Calculations on Ag1 B1 S2 (C2/m, no. 12) (at the lattice parameters of AgBSe<sub>2</sub>) with PBEsol (remark: without LO-TO splitting) yield a highest-frequency Γ mode without LO–TO splitting of 734 cm^-1.

Calculations on In6 Ir1 (P4/mmm, no. 123) ((001) in-plane biaxial strain of -1%) with PET-OMAD-S (machine-learned potential) yield an E(ε) − E(0) of 1.641 meV per atom and a mean in-plane stress (negative in compression) of -1.114 GPa.

With HSE06, we obtain for Ag1 Cu3 Pd2 (P4/mmm, no. 123) an enthalpy of formation of -0.15 eV per atom.

With WC, we obtain for Li2 Na2 P2 Sr1 (R-3m, no. 166) an enthalpy of formation of -0.74 eV per atom.

Calculations on C2 Sb1 Sn1 Zr4 (P-6m2, no. 187) with PBEsol yield an electron-phonon resistivity at 300 K of 25.0 micro-ohm cm.

With r2SCAN, we obtain for Al3 As1 P2 (P3m1, no. 156) (under 2 GPa pressure) a lowest zone-centre optic mode frequency (negative when imaginary) of 82.11 cm^-1, a directionally averaged lattice thermal conductivity κ<sub>L</sub> at 300 K of 61.74 W/(m K), a phonon thermal conductivity perpendicular to the c-axis at 300 K of 70.14 W/(m K), a phonon thermal conductivity along the c-axis at 300 K of 44.94 W/(m K) and a direction-averaged lattice contribution to the thermal conductivity at 300 K with every element isotopically pure of 61.74 W/(m K).

Calculations on Al2 Sr1 Y1 (Amm2, no. 38) with HSE06 (remark: doubtful: it relaxed to a cell whose proportions differ from the given one's by over 8%) yield an enthalpy of formation of -0.27 eV per atom.

Calculations on Pb1 Sr4 Te5 (I4/m, no. 87) with WC yield a calculated minimum direct band gap of 1.904 eV.

With PBEsol, we obtain for Li5 Mg1 (P-62m, no. 189) (remark: without LO-TO splitting) a highest-frequency Γ mode without LO–TO splitting of 321 cm^-1.

Calculations on C1 Cr1 Ta1 (P3m1, no. 156) ((11-20) in-plane biaxial strain of +0.75%) with r2SCAN yield a cell volume per atom of 11.9 A^3/atom.

With PET-OMat-S (machine-learned potential), we obtain for Al1 Co2 Cr1 (Fm-3m, no. 225) ((001) in-plane biaxial strain of +1%) an E(ε) − E(0) of 1.742 meV per atom and a mean in-plane stress (negative in compression) of 2.443 GPa.

Calculations on Rb2SeCl4IBr (I4mm) with PBEsol yield an average high-frequency dielectric constant of 4.313 and a directionally averaged long-wavelength refractive index of 2.077.

Calculations on monoclinic hafnia (P2<sub>1</sub>/c, no. 14) (+1.12% [001]/[010] shear strain) with r2SCAN yield a lowest zone-centre optic mode frequency (negative when imaginary) of 112.5 cm^-1, an average high-frequency dielectric constant of 4.541 and a directionally averaged long-wavelength refractive index of 2.131. In experiments on HfO2 (monoclinic, P21/c), the refractive index is 2.01 (film, at 550 nm, spectroscopic ellipsometry). In experiments on unstrained HfO2 (phase not stated), the electronic permittivity is 4 (refractive index squared).

With r2SCAN, we obtain for B4 Rh2 Ta1 (Immm, no. 71) an enthalpy of formation of -0.56 eV per atom.

With PBEsol, we obtain for B1 Ca1 Cu1 (P-6m2, no. 187) a N(E) within ~0.2 eV of E<sub>F</sub> of 0.719 states/eV per atom, a direction-averaged ω<sub>p</sub> of 6.262 eV, an ω<sub>p</sub> (basal plane) of 7.332 eV, a c-axis Drude plasma frequency of 3.184 eV, a bulk resistivity × MFP, directional mean of 8.083 10⁻¹⁶ Ω m² and a ρλ perpendicular to the c-axis of 6.424 10⁻¹⁶ Ω m².

With PBEsol, we obtain for Co1 Hf8 Rh1 Zn2 (I4/mmm, no. 139) an enthalpy of mixing ΔH<sub>mix</sub> from the P4/mmm end members Hf<sub>4</sub>RhZn and Hf<sub>4</sub>CoZn of 6.715 meV per atom, a Voigt-Reuss-Hill Poisson ratio ν<sub>VRH</sub> of 0.308, a v<sub>L</sub> (polycrystal) of 4.041 km/s, a polycrystalline transverse sound velocity of 2.130 km/s and an elastic-constant Debye temperature T<sub>D</sub> of 268.9 K.